Simulation summary

formula	symmetry	system	functional	remark	result	observed
CsSi	Cmcm	-	SCAN	-	density of states within about 0.2 eV of the Fermi energy 0.546 states/eV per atom; mean Fermi velocity ⟨vF⟩ 3.374 10⁵ m/s	-
monoclinic TlBiF₄	P2₁	neutral Tl on the Bi site (TlBi), 24-atom cell	PBEsol	-	computed widest gap in the density of states around EF 2.107 eV; computed E_gap (HOMO-LUMO) 2.107 eV	-
orthorhombic CaC₂	Cmcm	(001) surface plane, 9.5 Å film	SevenNet-l3i5 (machine-learned potential)	-	specific surface energy 0.5 J m-2	-
FeNiB	Ima2	(010) surface, 5.0 Å film	LDA	-	density of states within about 0.2 eV of the Fermi energy 0.864 states/eV per atom; electron spin polarization in an energy window around EF -62.09 %; largest atomic spin magnetic moment 2.846 μ_B	-
tetragonal Cd₂MgSe₃	I4̄m2	-	LDA	-	computed bandgap 0.9 eV	-
rhombohedral Sb₂Te₃	R3̄m	two-dimensional crystal, 2 layers	PBE+D3(BJ)	-	cleavage energy Ecl 0.5 J m-2	-
Co3Ge2	P-6m2	-	PBE	-	density of states within about 0.2 eV of the Fermi energy 0.853 states/eV per atom; electron spin polarization in an energy window around EF -26.44 %; largest atomic spin magnetic moment 0.820 μ_B	-
rhombohedral Ca₂N	R3̄m	(112̄0) surface plane, 10.7 Å film	LDA	doubtful: it includes the strain energy of another functional's geometry	specific surface energy 0.9 J m-2	-
cubic LuReNiAl	F4̄3m	neutral Lu on the Re site (LuRe), 32-atom cell, from the pure elements	PBEsol	-	formation enthalpy -0.3 eV	-
GaAs	-	-	HSE06@PBE	-	computed lowest direct bandgap 0.770 eV	band gap = 1.42 eV (cubic, direct)
trigonal YScAlN₃	P3m1	neutral vacant Al site (VAl), 24-atom cell, from the pure elements	MACE-MPA-0+D3(BJ) (machine-learned potential)	-	formation enthalpy 7.2 eV	-
rhombohedral Ga₃AlO₆	R3	Ge replacing Ga (GeGa) (site 1 of 3), 1 in 12	r2SCAN	-	a 4.949 Å; cell parameter along the c axis 13.38 Å; ⟨dNN⟩ (dopant site, 6-fold coordination) 2.053 Å; volume change per atom 1.231 %	-
orthorhombic Hf₆ZrMoN₄	Imm2	-	LAK	doubtful: it includes the strain energy of another functional's geometry	energy of mixing ΔE_mix (reference states: Hf₃ZrN₂ and Hf₃MoN₂, both in space group Amm2) 8.040 meV atom⁻¹	-
orthorhombic AlH₃	Pnnm	(010) surface plane, 3.7 Å film	PBEsol+D3(BJ)	-	computed lowest direct bandgap 3.177 eV	bulk AlH3 (R-3c): optical gap = 3.72 eV (powder, UV-vis diffuse reflectance absorption edge)
W2NbS4Se2	Cm	-	PBE+D3(BJ)	-	a 12.27 Å; b 3.256 Å; cell parameter along the c axis 9.605 Å; cell angle beta (conventional cell) 119.6 °	-
beta-Si3N4	P63/m	-	PET-OMat-S (machine-learned potential)	-	E_f -1.2 eV atom⁻¹	formation enthalpy = -828 kJ/mol (powder, 298.15 K, fluorine combustion calorimetry)
wurtzite CdSe	-	neutral O interstitial (Oᵢ), 36-atom cell, Se-rich	MACE-MPA-0 (machine-learned potential)	-	formation enthalpy 0.0 eV	-
hexagonal FeBC	P6₃mc	(101̄0) surface plane, 4.7 Å film	PBE	-	magnetic moment 0.9 μ_B/atom	-
orthorhombic Ni₄GeSi	Pmn2₁	(010) surface plane, 10.0 Å film	BLYP	-	work function Φ 4.1 eV	-
Hg2SeTe	P3m1	(11-20) surface, 9.1 Å film	LDA	-	E_vac − E_CBM 4.9 eV	-
rock-salt InN	Fm-3m	(001) surface, 11.6 Å film	r2SCAN	-	work function Φ 4.3 eV	-
Si₂N₂O	-	film with its surfaces parallel to the (110) planes, about 9 Å thick, with P for the outermost N	LAK	-	ionization potential (IP) 6.1 eV	-
rhombohedral HgZnS₂	R3m	(112̄0) surface plane, 7.9 Å film	HSE06@PBE	-	ionization potential (IP) 6.6 eV	-
W2AlSi3	P4mm	Ge substituting for Si (next to 4 Al, 1 Si and 5 W), 1 in 12	PBE	-	substitution energy 0.5 eV	-